Computed values

hybrid DFT (HSE06) gives gallium telluride (GaTe) [I4/mcm, No. 140] a computed least direct gap of 0.40 eV. Experimentally, GaTe (P63/mmc) has a smallest direct gap of 1.45 eV (film, optical transmission). hybrid DFT (HSE06) predicts that ordered GeAs1.5P0.5 [Pmm2, No. 25] has a computed least direct gap of 1.74 eV and a density of 4.32 g/cm³. hybrid DFT (HSE06) gives K2NbSbO6 [Fm-3m, No. 225] a computed least direct gap of 4.16 eV, a density of 5.17 g/cm³ and an energy above competing phases of 31 meV/atom. hybrid DFT (HSE06) predicts that Sc5Pt2Au3PbSn2Bi2 [Imm2] has a computed least direct gap of 0.55 eV, a density of 10.07 g/cm³ and an energy above competing phases of -2 meV/atom. hybrid DFT (HSE06) gives Al3NbO6 [P6_3/mmc, No. 194] a computed least direct gap of 2.80 eV and a computed band gap with spin-orbit coupling of 2.46 eV. hybrid DFT (HSE06) predicts that MnSi3P5 [P1, No. 1] has a computed least direct gap of 1.95 eV. hybrid DFT (HSE06) predicts that BaY3(O2)F9 [P-6m2, No. 187] has a computed least direct gap of 6.69 eV. r2SCAN+U gives Rb3CuO2 [P41212] a computed least direct gap of 2.10 eV and a computed band gap with spin-orbit coupling of 2.09 eV. DFT (r2SCAN) gives LiCu2PSe4 [I-4, No. 82] a computed least direct gap of 0.90 eV. hybrid DFT (HSE06) gives PbSiF6 [P-1] a computed least direct gap of 7.74 eV and a computed band gap with spin-orbit coupling of 6.89 eV. hybrid DFT (HSE06) gives SmLu3O6 [Ia-3, No. 206] (remark: 4f levels left out) a computed least direct gap of 5.38 eV. hybrid DFT (HSE06) gives Be3InPS3 [R3m, No. 160] a computed least direct gap of 2.96 eV and a computed band gap with spin-orbit coupling of 2.95 eV. hybrid DFT (HSE06) gives Ga2AlN3 [Imm2, No. 44] a computed least direct gap of 3.77 eV, a computed band gap with spin-orbit coupling of 3.77 eV, a density of 5.23 g/cm³ and an energy above competing phases of 15 meV/atom. In experiments on Ga2AlN3 (alloy, P63mc), the band gap is 4.09 eV (film, photoluminescence peak). hybrid DFT (HSE06) predicts that Cs2MgTiSi2 [P-4m2, No. 115] has a computed least direct gap of 1.00 eV. hybrid DFT (HSE06) predicts that hexagonal Ge2Sb2Te5 [P-3m1] has a computed least direct gap of 0.43 eV. In the lab, Ge2Sb2Te5 (P-3m1) shows an optical gap of 0.5 eV (hexagonal). hybrid DFT (HSE06) predicts that Ba3CeTe7 [Imm2, No. 44] has a computed least direct gap of 0.85 eV. DFT (r2SCAN) gives BaPb4Te5 [Immm, No. 71] a computed least direct gap of 1.54 eV. hybrid DFT (HSE06) gives KAg5Si3O9 [P212121] a computed least direct gap of 2.80 eV. hybrid DFT (HSE06) gives lithium tetrafluoroaluminate (LiAlF4) [P2_1/c, No. 14] a computed least direct gap of 10.28 eV. r2SCANh gives gallium vanadate (GaVO4) [P2/c, No. 13] a computed least direct gap of 2.62 eV, a density of 5.37 g/cm³ and an energy above competing phases of 48 meV/atom. r2SCANh gives TlPaO3 [Pm-3m, No. 221] a computed least direct gap of 4.22 eV, a computed band gap with spin-orbit coupling of 3.63 eV, a density of 9.63 g/cm³ and an energy above competing phases of -41 meV/atom. HSEsol gives bismuth indate (BiInO3) [Pnma, No. 62] a computed least direct gap of 3.82 eV, a computed band gap with spin-orbit coupling of 3.39 eV, a density of 9.28 g/cm³ and an energy above competing phases of 44 meV/atom. hybrid DFT (HSE06) gives BaZrPo3 [Pnma, No. 62] a computed least direct gap of 0.31 eV. hybrid DFT (HSE06) gives RbSr10SnSb9 [Iba2, No. 45] a computed least direct gap of 1.07 eV.